Calculated properties

BaSiF6 (barium silicofluoride) (space group No. 166) by DFT-HSE06 => calculated band-gap energy 10.30 eV
Ce3HfO8 (space group No. 221) by DFT-HSE06 => calculated band-gap energy 3.53 eV
NaSnAs (space group No. 186) by DFT-r2SCAN => calculated band-gap energy 0.51 eV [measured: band gap 0.65 eV (powder, diffuse reflectance)]
Ca2TcSiO6 (space group No. 14) by DFT-HSE06 => calculated band-gap energy 2.73 eV
BiAl3Te3 (space group No. 20) by DFT-HSE06 => calculated band-gap energy 1.73 eV
MgCrN2 (space group No. 166) by DFT-HSE06 => calculated band-gap energy 0.21 eV
KCN (space group C2/m) by DFT-r2SCAN => calculated band-gap energy 3.51 eV
BiAlO3 (space group No. 4) by DFT-r2SCAN => calculated band-gap energy 3.58 eV